La3CuO2S3 [Pnma], on the r2SCAN structure by LC-ωPBE => calculated VBM–CBM gap 6.54 eV
TiBr2 [P-3m1] by MS2 => calculated VBM–CBM gap 1.30 eV
pyrochlore Y2Ti2O7 [Fd-3m] by r2SCAN0 => calculated VBM–CBM gap 5.67 eV
chalcopyrite AgFeSe2 [I-42d], based on the r2SCAN crystal structure by G0W0@r2SCAN with spin-orbit coupling => calculated VBM–CBM gap 1.22 eV; vs experiment: band gap 0.23 eV (chalcopyrite)
Sn2P2S6 [Pc], on the r2SCAN structure by G0W0@r2SCAN => calculated VBM–CBM gap 3.28 eV
vacancy-ordered double perovskite Rb2TeBr6 [Fm-3m] by HSE06 => calculated VBM–CBM gap 2.68 eV; vs experiment: optical gap 2.07 eV (powder, UV-visible absorption edge)
Pb3BiV3O12 [Cc] by r2SCAN0 => calculated VBM–CBM gap 4.80 eV
BiTeI [P3m1], on the r2SCAN+rVV10 structure by r2SCANh => calculated VBM–CBM gap 1.86 eV; vs experiment: optical gap 0.39 eV (295 K, absorption)
PbVO2(SeO3)F [Pbca] by r2SCAN => calculated VBM–CBM gap 3.01 eV; vs experiment: PbVO2(SeO3)F (orthorhombic): band gap 2.69 eV
orthorhombic Sb2Se3, structure relaxed with r2SCAN+rVV10 by r2SCANh => calculated VBM–CBM gap 1.50 eV; vs experiment: band gap 1.2 eV (orthorhombic)
Rb2Cu2TiS4 [P42/mcm] by BEEF-vdW => calculated VBM–CBM gap 1.72 eV; vs experiment: band gap 2.19 eV (optical absorption)
La2O2Te [I4/mmm] by PBE0 => calculated VBM–CBM gap 3.44 eV